Calculated properties

1. FeRu3Ga2 (P4/mmm, No. 123): r²SCAN magnetization M 0.0 Bohr magnetons per atom
2. HfNbN (P3m1, No. 156): r²SCAN real permittivity ε′ at 633 nm 4.4, imaginary permittivity ε″ at 633 nm 23
3. VW2Mo (F-43m): r²SCAN V 3d partial density of states at the Fermi level per eV per V atom 0.45, W 5d partial density of states at the Fermi level per eV per W atom 0.28, Mo 4d partial density of states at the Fermi level per eV per Mo atom 0.35
4. NiPtP (P21/m): r²SCAN elastic tensor component C46 22.1 GPa
5. ScMgAu2Si2 (P-6m2, No. 187): r²SCAN ωp 4.53 eV, rms electron group velocity at EF 6.71 ×10⁵ m/s, product of resistivity and mean free path 17.8 ×10⁻¹⁶ Ω m², ħω_p,min 4.17 eV, maximum plasma frequency 4.71 eV, ρλ product along the best axis 16.8 ×10⁻¹⁶ Ω m²
6. MgSbO2Br (P21/m, No. 11): r2SCAN+rVV10 shifted to the HSE06 gap optical absorption edge at 1 μm⁻¹ (direct transitions only) 4.13 eV, calculated onset–gap separation (E_onset − E_gap) 0.38 eV, optical absorption edge at 10 μm⁻¹ (direct transitions only) 4.40 eV, direct optical absorption coefficient α at λ = 589 nm 0.00 per μm, ideal solar cell efficiency for a 0.5 μm thick absorber with direct absorption only 0.0 %
7. Rb2AgNbO4 (I-4, No. 82): r²SCAN number of electrons in occupied 2p states per O atom 5.0, normalized first moment of the occupied O 2p projected density of states about the VBM -2.71 eV
8. C7H9ClN4O2 (P-1, No. 2): r2SCAN+rVV10 energy above hull (E_hull) 391 meV atom⁻¹, cohesive energy 4.52 eV/atom, crystallographic density Dx 1.68 g/cm³
9. Na3PaF8 (Pm-3m, No. 221): r²SCAN mean atomic volume 13 A^3/atom [observed: Na3PaF8 (I4/mmm): volume = 13.79 Å³/atom (diffraction)]
10. Pt7InBi2P2 (I4/mmm, No. 139): r²SCAN Pt 5d partial density of states at the Fermi level per eV per Pt atom 0.18, In 5s partial density of states at the Fermi level per eV per In atom 0.070, In 5p partial density of states at the Fermi level per eV per In atom 0.096, Bi 6s partial density of states at the Fermi level per eV per Bi atom 0.044, Bi 6p partial density of states at the Fermi level per eV per Bi atom 0.42, P 3p partial density of states at the Fermi level per eV per P atom 0.18
11. Tl2TiS4 (Pbca, No. 61): r2SCAN+rVV10 mean atomic volume 24 A^3/atom
12. Sr2GeO4 (Fddd, No. 70): r²SCAN bulk/shear modulus ratio 2.78, longitudinal sound velocity 5.27 km s⁻¹, shear-wave speed cs 2.60 km s⁻¹, Debye velocity 2.92 km s⁻¹, TD 344 K, κL,min 0.92 W/(m K)
13. Sr3Ni2P3 (Cmcm, No. 63): r²SCAN mean interband ε″ (800–2500 nm) 12
14. Tl3CeU2Se6 (C2/m, No. 12): r2SCAN+rVV10 unsigned on-site spin magnetic moment (Ce, w/ SOC) 1.04 Bohr magnetons, unsigned on-site spin magnetic moment (U, w/ SOC) 2.46 Bohr magnetons
15. Sc4HfRh5 (P4/mmm, No. 123): r²SCAN bandwidth of hyperbolic dispersion 0.00 eV, mean interband ε″ (800–2500 nm) 29
16. Sc12Cu6Sn (Im-3): r²SCAN ωp 1.85 eV, rms electron group velocity at EF 1.64 ×10⁵ m/s, product of resistivity and mean free path 26.9 ×10⁻¹⁶ Ω m²